Calculated properties

Task: estimate the PET-MAD-S 1.6 (machine-learned potential) result for CdSSe5Zn5 in P3m1, #156.
Answer: single-crystal elastic constant C44 21.60 GPa, polycrystalline Poisson's ratio ν (Hill average) 0.311, polycrystalline longitudinal sound velocity 4.281 km s⁻¹, speed of sound (shear waves, polycrystal) 2.240 km s⁻¹ and elastic Debye temperature θD 261.6 K

Task: estimate the MACE-MPA-0 (machine-learned potential) result for Bi4GaIn3 in R-3m, #166.
Answer: volume per atom 30.1 Å³ per atom

Task: estimate the GGA-PBEsol result for CaGa4O7 in C2/c (+1.6% uniaxial strain along [100]) (remark: doubtful).
Answer: direction-averaged hole mass mh (harmonic mean) 1.657 m_0

Task: estimate the GGA-PBEsol result for BaHfO8Sb2 in C2/m, #12 (fixed BaHfAs2O8 cell) (remark: doubtful).
Answer: direction-averaged hole mass mh (harmonic mean) 1.420 m_0

Task: estimate the PET-MAD-S 1.6+D3(BJ) (machine-learned potential) result for AlFTe in P-1, #2.
Answer: VRH shear modulus G 13.83 GPa, Hill-averaged Young's modulus 34.41 GPa and polycrystalline Poisson's ratio ν (Hill average) 0.244

Task: estimate the HSE result for FeIn2S4 in I-4, #82.
Answer: max. atomic spin moment ms 3.474 μ_B

Q: What does SevenNet-0+D3(BJ) (machine-learned potential) give for O2Se in P42/mbc, #135 (+6.75% [110]/[001] shear strain)?
A: The energy relative to the unstrained structure is 0.280 meV per atom and the τ_shear is 0.195 GPa.

Q: What does MACE-MPA-0 (machine-learned potential) give for AsBa in P63/mmc, #194?
A: The volume per atom is 36.1 Å³ per atom.

Q: What does GGA-PBEsol give for rutile VO2 in P42/mnm?
A: The volume per atom is 9.6 Å³ per atom.
When VO2 (P42/mnm) is measured, the volume is 9.77 Å³/atom (diffraction).

Task: estimate the SevenNet-l3i5 (machine-learned potential) result for NdO6RuSr2 in Fm-3m, #225.
Answer: lowest zone-center optical phonon frequency (negative if imaginary) -174.5 cm⁻¹

Q: What does DFT-LDA give for AlFe2 in P-3m1, #164?
A: The formation energy is -0.25 eV atom⁻¹.

Q: What does HSE give for Ga2AlB2As5 in R3m (R3m order with 30% unlike pairs)?
A: The E_rel (reference: R3m ordering, 40% unlike pairs) is 1.979 meV per atom.

Task: estimate the PET-OMat-S (machine-learned potential) result for Ag2FeGeSe4 in Pmn21, #31 (remark: not the ground state).
Answer: lowest zone-center optical phonon frequency (negative if imaginary) 29.44 cm⁻¹

Q: What does SevenNet-0 (machine-learned potential) give for GaPu in I4/mmm, #139 (remark: doubtful)?
A: The formation energy is -0.18 eV atom⁻¹.

Q: What does HSE give for AgSe2Y in R-3m, #166?
A: The calculated direct band gap is 3.015 eV.

Q: What does r²SCAN give for Pt8Zr in I4/mmm, #139?
A: The volume per atom is 15.7 Å³ per atom.